Simulation summary

1. LaLuO3 (Pnma), +1% biaxial strain in the (001) plane: HSE06 theoretical VBM–CBM gap 6.35 eV; vs expt.: unstrained LaLuO3 (perovskite, Pnma): optical gap = 5.6 eV
2. LaRhSiN (P4/nmm, #129): WC theoretical VBM–CBM gap 0.00 eV
3. Be2Sn2P3Bi (C2, #5): PBEsol theoretical VBM–CBM gap 0.00 eV
4. Rh3Ga (Pm-3m, #221): PBEsol theoretical VBM–CBM gap 0.00 eV
5. LiAlTe2 (I-42d): optB88-vdW theoretical VBM–CBM gap 2.42 eV
6. TiW3N4 (P-6m2, #187): HSE06 theoretical VBM–CBM gap 0.00 eV
7. Fe3Cu4Ga (P4/mmm, #123): PBEsol+DMFT theoretical VBM–CBM gap 0.00 eV
8. GaN (gallium(III) nitride), uniaxial [1-100] strain of +2.4%, laterally clamped: WC theoretical VBM–CBM gap 1.74 eV; vs expt.: unstrained GaN (2H, P63mc): band gap = 3.4 eV
9. ZrS (P4/nmm), -1% biaxial strain in the (001) plane: LDA theoretical VBM–CBM gap 0.00 eV; vs expt.: unstrained ZrS (NaCl type, Fm-3m): band gap = 0 eV (a metal, no gap)
10. MgCd2S2Se (I-4m2, #119), +2.4% (001) biaxial strain, out-of-plane dimension fixed: HSE06 theoretical VBM–CBM gap 2.27 eV
11. wurtzite AlAs (P63mc): HSE06 (remark: doubtful: the k-points may have missed a band edge, or a crossing of bands) theoretical VBM–CBM gap 2.43 eV; vs expt.: AlAs (sphalerite, F-43m): band gap = 2.23 eV (298 K)
12. ZnSbSe2S (P-1, #2): r2SCAN+D4 theoretical VBM–CBM gap 0.61 eV
13. delafossite ScCuO2 (R-3m, #166): HSE06 theoretical VBM–CBM gap 3.66 eV; vs expt.: optical gap = 3.88 eV (3-layer polytype, powder, UV-vis absorption spectra)
14. RbAgS (P-6m2): SCAN+rVV10 theoretical VBM–CBM gap 0.61 eV
15. CsHSe (P21/m): HSE06 theoretical VBM–CBM gap 3.71 eV
16. PtIn2 (I4/mcm, #140), using the RhIn2 cell parameters: HSE06 theoretical VBM–CBM gap 0.00 eV
17. KAg2SbSe3S (Cm, #8): HSE06 theoretical VBM–CBM gap 1.26 eV
18. SnCl3 (C2/m, #12), under 8 GPa pressure: HSEsol (remark: doubtful: the cells may differ in a second way, such as a distortion that only some of them made, so their differences needn't come from the stated change) theoretical VBM–CBM gap 2.53 eV
19. M-type lutetium orthotantalate, uniaxial strain ε = -1% along [001]: HISS theoretical VBM–CBM gap 6.56 eV
20. NaInGeO4 (I-4, #82): HSE06 theoretical VBM–CBM gap 4.35 eV
21. TiMoRu2 (Cmcm, #63), using the TiTaRu2 cell parameters: r2SCAN theoretical VBM–CBM gap 0.00 eV
22. CdZn3Se3Te (R3m), on the lattice of MgZn3Se3Te: HSE06 theoretical VBM–CBM gap 1.50 eV
23. AlBN2 (R3m), at 10 GPa: HSE06 theoretical VBM–CBM gap 4.18 eV
24. LiSrSb (P4/nmm, #129): HSE06 theoretical VBM–CBM gap 1.26 eV
25. V5Mo3 (Pmm2), on the lattice of Ti5Mo3: r2SCAN theoretical VBM–CBM gap 0.00 eV
26. CoNi3 (P4/mmm, #123): HSE06 theoretical VBM–CBM gap 0.00 eV
27. MnAlSn (Pnma), -1.6% biaxial strain in the (001) plane: HSE06 (remark: doubtful: the k-points may have missed a band edge, or a crossing of bands) theoretical VBM–CBM gap 1.87 eV
28. baddeleyite (zirconium oxide), under 10 GPa pressure: HSE03 theoretical VBM–CBM gap 5.49 eV; vs expt.: ZrO2 (P21/c) at ambient pressure: band gap = 5.5 eV
29. Ga2Al3P3Sb2 (R3m): HSE06 theoretical VBM–CBM gap 0.50 eV
30. ordered Si0.5Ge0.5Cl2 (Pmn2_1, #31), +3% isotropic strain within the (100) plane: HISS theoretical VBM–CBM gap 3.27 eV
31. In2S2Se (Immm, #71), using the Sc2S2Se cell parameters: HSE06 theoretical VBM–CBM gap 1.15 eV
32. ZrV5Sn2 (P-4m2, #115): r2SCAN theoretical VBM–CBM gap 0.00 eV